formula & symmetry & functional & ΔE$_f$ [eV/atom] & experimental value \\
\hline
iron oxide Fe$_{15}$O$_{16}$ & #1 & r2SCAN+U & -1.43 & - \\
anti-NiAs-type niobium(III) nitride & - & r²SCAN & -1.32 & NbN (ε, hexagonal, P63/mmc): formation enthalpy = -234 kJ/mol, or -1.21 eV/atom \\
LiMg$_4$Sc(PO$_4$)$_4$ & #2 & r²SCAN & -2.86 & - \\
ZrAl3-type Pd3Tl & I4/mmm & r²SCAN & -0.24 & - \\
yttrium hafnium nitride Y$_2$Hf$_2$N$_3$ & #166 & r2SCAN+rVV10 & -1.66 & - \\
CdGa4Sb4Se & Cm & HSE & -0.33 & - \\
Pr$_3$NSe$_3$ & #62 & r2SCAN+rVV10 & -2.10 & - \\
scandium vanadium oxide ScVO$_3$ & #62 & r²SCAN & -3.23 & - \\
Cu2MoO4 & Fddd & r2SCAN+U & -1.27 & - \\
AgHg$_2$O$_2$(NO$_3$) & #62 & r2SCAN+D4 & -0.39 & - \\
Fr$_3$As$_2$Cl$_9$ & #62 & r2SCAN+rVV10 & -1.57 & - \\
lead monosulfide (PbS) & #63 & r2SCAN+rVV10 & -0.65 & PbS (Fm-3m): formation enthalpy = -100 kJ/mol, or -0.518 eV/atom (298 K) \\
uranium trialuminide (UAl$_3$) & #221 & r²SCAN & -0.28 & formation enthalpy = -105 kJ/mol (give or take 0.024, at 293 K, by solution calorimetry) \\
Na$_6$Si$_2$Se$_7$ & #15 & r2SCAN+rVV10 & -1.08 & - \\
wurtzite zinc monosulfide & #186 & r²SCAN & -0.98 & ZnS (sphalerite, F-43m): formation enthalpy = -202.9 kJ/mol, or -1.051 eV/atom (298 K) \\
Hg4TeS3 & Pmn21 & r2SCANh & -0.22 & - \\
MgZn2-type TiZn$_2$ & - & r²SCAN & -0.29 & - \\
BaPbI4 & C2/m & r2SCAN+rVV10 & -1.35 & - \\
titanium molybdenum cobalt germanide Ti$_7$MoCo$_{16}$Ge$_8$ & #225 & r²SCAN & -0.44 & - \\
strontium zirconium phosphide SrZrP$_2$ & #166 & r²SCAN & -1.43 & - \\
Ga$_2$Si$_2$O$_7$ & #15 & r²SCAN & -2.56 & - \\
Cd2SbBr & I-42d & HSE06+D3 & -0.28 & - \\
Y-Ni-Rh compound Y$_4$NiRh$_3$ & #47 & r²SCAN & -0.73 & - \\
pyrite-type CdSe$_2$ & - & r²SCAN & -0.47 & - \\